Simulation summary

RuIn3 (space group P42/mnm); revPBE+D3; longitudinal acoustic velocity (vL) 4.44 km/s; transverse sound velocity vt 2.54 km/s; ΘD 297 K [lab value: Debye temperature = 258 K (single crystal, calorimetric, specific heat)]
AuIn2 (space group Fm-3m); r2SCAN+rVV10; longitudinal acoustic velocity (vL) 3.25 km/s; transverse sound velocity vt 1.52 km/s; ΘD 178 K [lab value: Debye temperature = 187 K (CaF2 type, calorimetric, extrapolated to 0 K)]
orthorhombic yttrium nickel carbide YNiC2 (space group Amm2); BLYP; longitudinal acoustic velocity (vL) 6.68 km/s; transverse sound velocity vt 3.84 km/s; ΘD 539 K [lab value: YNiC2 (Cm): Debye temperature = 620 K (polycrystal, calorimetric, relaxation calorimetry)]
hexagonal ReB2 (space group P63/mmc); vdW-DF2; longitudinal acoustic velocity (vL) 7.23 km/s; transverse sound velocity vt 4.53 km/s; ΘD 695 K [lab value: Debye temperature = 738 K (polycrystal, 300 K, from elastic constants, resonant ultrasound spectroscopy)]
C15 ZrV2; LDA; longitudinal acoustic velocity (vL) 5.19 km/s; transverse sound velocity vt 1.60 km/s; ΘD 218 K [lab value: Debye temperature = 229.5 K (polycrystal, 295 K, from elastic constants, resonant ultrasound spectroscopy)]
rutile NiF2 (space group P42/mnm); r2SCAN+D3; longitudinal acoustic velocity (vL) 6.11 km/s; transverse sound velocity vt 2.86 km/s; ΘD 418 K [lab value: longitudinal speed of sound = 6.147 km/s (rutile, 300 K, isotropic Hill average from single-crystal elastic constants, ultrasonic pulse), transverse speed of sound = 3.088 km/s (rutile, 300 K, isotropic Hill average from single-crystal elastic constants, ultrasonic pulse), Debye temperature = 459 K (single crystal, from elastic constants)]
trirutile CoSb2O6; PBE; longitudinal acoustic velocity (vL) 6.64 km/s; transverse sound velocity vt 3.64 km/s; ΘD 522 K
hexagonal Pd2Si; rVV10; longitudinal acoustic velocity (vL) 5.03 km/s; transverse sound velocity vt 2.25 km/s; ΘD 299 K [lab value: Debye temperature = 337 K (calorimetric, low-temperature specific heat)]
layered perovskite Sr2RuO4; RPBE; longitudinal acoustic velocity (vL) 5.95 km/s; transverse sound velocity vt 3.29 km/s; ΘD 449 K [lab value: Debye temperature = 417 K (polycrystal, calorimetric, low-temperature limit, fit 4-12 K, relaxation calorimetry)]
β-pyrochlore RbOs2O6; MS2; longitudinal acoustic velocity (vL) 6.01 km/s; transverse sound velocity vt 3.49 km/s; ΘD 473 K [lab value: Debye temperature = 186 K (β-pyrochlore)]
CrB-type NbB; BLYP; longitudinal acoustic velocity (vL) 8.04 km/s; transverse sound velocity vt 4.87 km/s; ΘD 702 K [lab value: Debye temperature = 566 K (calorimetric, traces of Nb3B2, low-temperature specific heat)]
orthorhombic lutetium nickel carbide LuNiC2 (space group Amm2); MS2; longitudinal acoustic velocity (vL) 5.93 km/s; transverse sound velocity vt 3.42 km/s; ΘD 498 K [lab value: LuNiC2 (monoclinic CDW superstructure, Cm): Debye temperature = 500 K (single crystal, calorimetric, low temperature specific heat)]
hcp Dy; MS2; longitudinal acoustic velocity (vL) 2.95 km/s; transverse sound velocity vt 1.73 km/s; ΘD 183 K [lab value: longitudinal speed of sound = 3.07 km/s, transverse speed of sound = 1.7 km/s, Debye temperature = 160 K (hcp, 298 K, diffraction, X-ray Debye-Waller factors)]
Ti2CS (space group P63/mmc); LDA; longitudinal acoustic velocity (vL) 9.17 km/s; transverse sound velocity vt 5.58 km/s; ΘD 803 K [lab value: longitudinal speed of sound = 8.2 km/s (hexagonal 211 MAX phase, ceramic, 300 K, ultrasonic echo-pulse), transverse speed of sound = 5200 m/s (polycrystal), Debye temperature = 611 K (211 MAX phase, calorimetric)]
1T-NiTe2 (space group P-3m1); optB86b-vdW; longitudinal acoustic velocity (vL) 3.57 km/s; transverse sound velocity vt 1.94 km/s; ΘD 222 K
cubic Mg2Ge; RPBE; longitudinal acoustic velocity (vL) 5.85 km/s; transverse sound velocity vt 3.71 km/s; ΘD 429 K [lab value: Debye temperature = 492 K (from elastic constants measured by sound velocities at 80-300 K)]